Q: What does PET-OMat-S (machine-learned potential) give for Cd2PbS3 in P63mc (remark: without LO-TO splitting)?
A: The highest zone-center phonon frequency is 278 cm-1.

Task: estimate the rVV10 result for tetragonal Bi2OS2 in P4/nmm (-1.5% biaxial strain in the (110) plane).
Answer: theoretical band gap 0.87 eV
Experiment gives unstrained Bi2OS2 (tetragonal layered, CeOBiS2 type, P4/nmm) a band gap of 0.99 eV (powder, diffuse reflectance).

Task: estimate the DFT (r2SCAN) result for CuAu-ordered copper indium disulfide in P-4m2.
Answer: longitudinal speed of sound in a polycrystal 4.823 km/s, transverse speed of sound in a polycrystal 2.402 km/s and elastic Debye temperature 289.9 K
In the lab, CuInS2 (roquesite, I-42d) shows a Debye temperature of 273 K (extrapolated to 0 K).

Task: estimate the DFT-LDA result for RhAlBr6 in C2.
Answer: volume 24.7 Å³/atom

Task: estimate the DFT (r2SCAN) result for Ga3B2As4Sb in Cm.
Answer: formation energy -0.09 eV/atom

Task: estimate the rVV10 result for monoclinic InGa2TeSSe in Cm.
Answer: bulk modulus 25 GPa

Task: estimate the DFT-LDA result for tetragonal BeMgCd2Te4 in P-42m (+0.8% biaxial strain in the (001) plane).
Answer: theoretical smallest direct gap 1.287 eV

Task: estimate the DFT (PBEsol) result for monoclinic ordered Cs0.5Rb0.5TlHgS2 in P2 (+0.5% biaxial strain in the (001) plane).
Answer: volume 33.5 Å³/atom

Task: estimate the r2SCAN+D3(BJ)-ATM result for BaSrAg2Se3 in Cm (remark: doubtful: it includes the strain energy of another functional's geometry).
Answer: energy of mixing from Ba2Ag2Se3 and Sr2Ag2Se3 in the C2/m structure 9.058 meV/atom

Q: What does MACE-MPA-0 (machine-learned potential) give for CaCo2SiSb in I4mm (+2.4% biaxial strain in the (001) plane)?
A: The lowest optical phonon at the zone centre (negative if imaginary) is 118.1 cm⁻¹.

Task: estimate the DFT-LDA result for tetragonal Al4Pb in I4/m (remark: without LO-TO splitting).
Answer: highest zone-center phonon frequency 259 cm-1

Q: What does DFT (r2SCAN) give for orthorhombic ordered MgNi2As0.5P1.5 in Amm2 (+5.4% shear strain between [100] and [001])?
A: The lowest optical phonon at the zone centre (negative if imaginary) is 81.20 cm⁻¹.